{"formula": "monoclinic InGaO3", "sg": "C2/m", "experimental value": "InGaO3 (P63/mmc): volume 11.42 Å³/atom (diffraction)", "xc": "hybrid DFT (HSE06)", "mean atomic volume [Å³ per atom]": 12.3}
{"formula": "trigonal Al2O3", "sg": "P-3m1", "experimental value": "Al2O3 (hR10, R-3c): band gap 8.7 eV (ceramic, >99% purity)", "xc": "hybrid DFT (HSE06)", "calculated smallest direct band-gap energy Eg,dir [eV]": 6.53}
{"formula": "orthorhombic Na3SnSb2", "sg": "Cmmm", "xc": "r2SCAN+rVV10", "net spin moment [Bohr magnetons per atom]": 0.00}
{"formula": "hexagonal Li2Sb", "sg": "P-62m", "case": "ion: Li, by: vacancy, directions: 1", "xc": "a learned potential (on structures that it relaxed and DFT didn't)", "Em(V_Li) along the lowest-barrier path (MLIP) [eV]": 0.21}
{"formula": "defect chalcopyrite HgAl2Se4", "experimental value": "HgAl2Se4 (spinel, Fd-3m): density 6.06 g/cm³ (metastable high-pressure phase, X-ray density)", "xc": "hybrid DFT (HSE06)", "calculated smallest direct band-gap energy Eg,dir [eV]": 2.42, "crystallographic density Dx [g/cm³]": 5.17, "decomposition energy (negative if stable) [meV/atom]": -29}
{"formula": "tetragonal KNiP3", "sg": "I-4m2", "xc": "DFT (PBEsol)", "net spin moment [Bohr magnetons per atom]": 0.00}
{"formula": "tetragonal LaRhIn5", "sg": "P4/mmm", "xc": "DFT (PBEsol)", "resistivity of a square wire of width 8 nm at 300 K [μΩ cm]": 26.9}
{"formula": "hexagonal Li2PtTe", "sg": "P63/mmc", "xc": "r2SCAN+rVV10", "E_form [eV/atom]": -0.65}
{"formula": "tetragonal CaPbCl4", "sg": "P4/mmm", "xc": "r2SCAN+rVV10", "remark": "without LO-TO splitting", "maximum zone-center phonon frequency (no LO-TO splitting) [cm^-1]": 226}
{"formula": "antiperovskite Y3InC", "xc": "r2SCAN+rVV10", "E_form [eV/atom]": -0.70}
{"formula": "hexagonal Nb2AlN", "sg": "P63/mmc", "xc": "DFT (r2SCAN)", "crystallographic density Dx [g/cm³]": 6.76, "decomposition energy (negative if stable) [meV/atom]": 132, "cohesive energy per atom [eV/atom]": 6.13, "density of states at the Fermi level [per eV per atom]": 0.26}
{"formula": "rhombohedral CuAu2Sn3Sb3", "sg": "R3m", "xc": "DFT (r2SCAN)", "E_form [eV/atom]": -0.04}
{"formula": "SnB2O3F2", "sg": "P31m", "experimental value": "band gap 5.1 eV (powder, UV-vis reflectance)", "xc": "an optimally tuned hybrid with spin-orbit coupling", "calculated energy gap [eV]": 7.47}
{"formula": "tetragonal Ca2RuH4", "sg": "I4/mmm", "case": "temperature: 600, bands: hse06", "xc": "Boltzmann transport at a constant relaxation time (r2SCAN's bands fitted to HSE06's, with spin-orbit coupling)", "undoped Seebeck coefficient at 600 K [μV K⁻¹]": -152}
{"formula": "orthorhombic CsCdScTe3", "sg": "Cmcm", "xc": "DFT (r2SCAN)", "high-frequency dielectric constant ε∞": 7.01}
{"formula": "rhombohedral Cs3AsO4", "sg": "R3m", "xc": "r2SCAN, of the electrons alone, at long wavelengths", "refractive index n": 1.664, "birefringence Δn": 0.018}
{"formula": "orthorhombic La3Mg2Be2Si4", "sg": "Pmmm", "xc": "DFT (r2SCAN)", "r2SCAN square-wire resistivity ρ (w = 8 nm, T = 300 K) [μΩ cm]": 59.2}
{"formula": "rhombohedral Li9Y", "sg": "R-3m", "xc": "DFT (r2SCAN)", "ω_max(Γ) without LO-TO splitting [cm^-1]": 318, "lowest optical phonon frequency [cm^-1]": 30, "in-phase vibration frequency of Y and its periodic replicas [cm^-1]": 54}
{"formula": "LaAuCd", "sg": "P-62m", "xc": "anisotropic Eliashberg theory in r2SCAN", "anisotropic Migdal–Eliashberg critical temperature Tc calculated with r²SCAN [K]": 1.3}
{"formula": "orthorhombic YPdGe2", "sg": "Immm", "xc": "DFT (r2SCAN)", "mean atomic volume [Å³ per atom]": 19.3}
{"formula": "trigonal Cs3Mn2GeCl9", "sg": "P-3m1", "xc": "r2SCAN+rVV10, averaged at 300 K", "mean hole effective mass mh* [m_0]": 1.19}
{"formula": "rhombohedral NaDyTi2O6", "sg": "R3", "xc": "DFT (PBEsol)", "remark": "4f levels left out", "calculated energy gap [eV]": 2.98}
{"formula": "tetragonal In2SeS", "sg": "P4/mmm", "xc": "DFT (r2SCAN)", "mean atomic volume [Å³ per atom]": 23.8}
{"formula": "orthorhombic HfRhSi", "sg": "Pnma", "xc": "linear response in PBEsol", "electron-phonon coupling constant": 0.60}
{"formula": "hexagonal AcPtH2", "sg": "P-6m2", "xc": "DFT (r2SCAN)", "mean atomic volume [Å³ per atom]": 16.5}
{"formula": "orthorhombic MoCrB", "sg": "Fmmm", "case": "wavelength: 250, thickness: 10", "xc": "DFT (PBEsol)", "lowest of the three principal plasma energies [eV]": 4.39, "Ep,mid/Ep,max of the three principal plasma energies": 0.83, "R(250 nm) [%]": 59, "quasi-static Q_LSPR (−ε1/ε2) at 250 nm": 0.45, "L*": 80, "red–green coordinate a*": 2}
{"formula": "cubic Ba2LuSbO6", "sg": "Fm-3m", "case": "temperature: 300, grain: 20", "xc": "Boltzmann equation in r2SCAN", "average lattice thermal conductivity at 300 K from the Boltzmann transport equation with r2SCAN [W/m·K]": 5.70, "smallest eigenvalue of the κL tensor at 300 K (r2SCAN-BTE) [W/m·K]": 5.70, "κL,max/κL,min at 300 K (r2SCAN, BTE)": 1.00, "average relative linewidth ⟨Γ/ω⟩ at 300 K from the r2SCAN phonon Boltzmann equation [%]": 1.9, "wave-like tunneling fraction of the lattice thermal conductivity at 300 K from the Boltzmann transport equation with r2SCAN [%]": 5, "r2SCAN κph at 300 K for a crystallite size of 20 nm [W/m·K]": 3.1}
{"formula": "monoclinic BaSn4Ta4O15", "sg": "Cm", "case": "gap: G0W0, wavelength: 285, thickness: 500", "xc": "r2SCAN with independent particles and G0W0's gap, where absorption reaches 1 per μm", "remark": "by direct transitions alone, 0.17 eV above the indirect gap", "photon energy at which the absorption coefficient reaches 1 μm⁻¹ [eV]": 3.98}
{"formula": "orthorhombic K3TaO4", "sg": "Pmn21", "xc": "DFT (r2SCAN)", "largest squared coupling factor of the longitudinal thickness mode [%]": 16.0, "largest d33 over all crystal orientations [pC/N]": 43.7, "e33,max [C/m²]": 0.54, "largest transverse piezoelectric stress coefficient e31,f of a film clamped in plane [C/m²]": 0.66, "maximum piezoelectric voltage constant g33 [mV m/N]": 557.3, "(e31,f²/ε)_max [GPa]": 7.9}
{"formula": "cubic BaCl2", "xc": "r2SCAN+rVV10", "net spin moment [Bohr magnetons per atom]": 0.00}
{"formula": "YTh3", "sg": "R-3m", "xc": "DFT (r2SCAN)", "crystallographic density Dx [g/cm³]": 10.08, "decomposition energy (negative if stable) [meV/atom]": 28, "cohesive energy per atom [eV/atom]": 5.46, "density of states at the Fermi level [per eV per atom]": 1.24}
{"formula": "Hg3SnF6", "sg": "R-3", "xc": "r2SCAN+rVV10 with independent particles and HSE06's gap", "high-frequency dielectric constant ε∞ in the independent-particle approximation": 4.32, "polarization anisotropy of the absorption onset [eV]": 0.08, "photovoltaic efficiency limit for an absorber thickness of 500 nm [%]": 1.9, "absorption coefficient at 589 nm [per μm]": 0.00}